{"compound": "Mn3Co4Si", "space_group": "I4/mmm", "method": "DFT (r2SCAN)", "average vacancy-set energy [eV]": 2.12}
{"compound": "ScPt7", "space_group": "Fm-3m", "method": "DFT-PBEsol", "formation energy [eV atom⁻¹]": -0.5}
{"compound": "Bi4O9", "space_group": "R-3m", "method": "DFT (r2SCAN)", "mass density [g/cm^3]": 8.01, "energy relative to competing phases [meV per atom]": 140, "E_coh [eV atom⁻¹]": 3.55}
{"compound": "Ge11Si13As2S52", "space_group": "P1", "method": "r2SCANh", "formation energy [eV atom⁻¹]": -0.5}
{"compound": "Sc4SbO4(AsO4)3", "space_group": "P-4m2", "method": "DFT (r2SCAN)", "atomic volume [Å3/atom]": 12}
{"compound": "BaGa2Si4Te12", "space_group": "I422", "method": "DFT-PBEsol", "incompressibility [GPa]": 15}
{"compound": "Sr7CuPd8F48", "space_group": "P1", "method": "DFT (r2SCAN)", "formation energy [eV atom⁻¹]": -2.4}
{"compound": "AgAu3Sc4O8", "space_group": "R-3m", "method": "DFT-PBEsol", "atomic volume [Å3/atom]": 14}
{"compound": "LiPt2Al", "space_group": "P4/mmm", "method": "DFT (r2SCAN)", "atomic volume [Å3/atom]": 13}
{"compound": "Pb2ThO4", "space_group": "R-3m", "method": "r2SCAN+U", "magnetic moment per atom [μ_B/atom]": 0.0}
{"compound": "Ba2ScSbO6", "space_group": "Fm-3m", "method": "G0W0 from r2SCAN", "theoretical G0W0 band gap [eV]": 6.08, "experiment": "band gap = 4.2 eV (powder, diffuse reflectance)"}
{"compound": "ScTe3", "space_group": "P21/m", "method": "vdW-DF-cx", "magnetic moment per atom [μ_B/atom]": 0.0}
{"compound": "V3Pd2C2", "space_group": "R-3m", "method": "DFT (r2SCAN)", "magnetic moment per atom [μ_B/atom]": 0.0}
{"compound": "Ca15GeSe6S10", "space_group": "Im-3m", "method": "r2SCAN+rVV10", "mass density [g/cm^3]": 3.21, "energy relative to competing phases [meV per atom]": 22, "E_coh [eV atom⁻¹]": 4.91}
{"compound": "Sr2Ti6O13", "space_group": "C2/m", "method": "r2SCAN+U+rVV10", "shear modulus [GPa]": 64, "elastic modulus [GPa]": 167}
{"compound": "Ag2HgSnS4", "space_group": "I-4", "system": "(001) surface", "method": "r2SCAN+rVV10", "remark": "may be polar", "γ_surf [J m⁻²]": 0.5}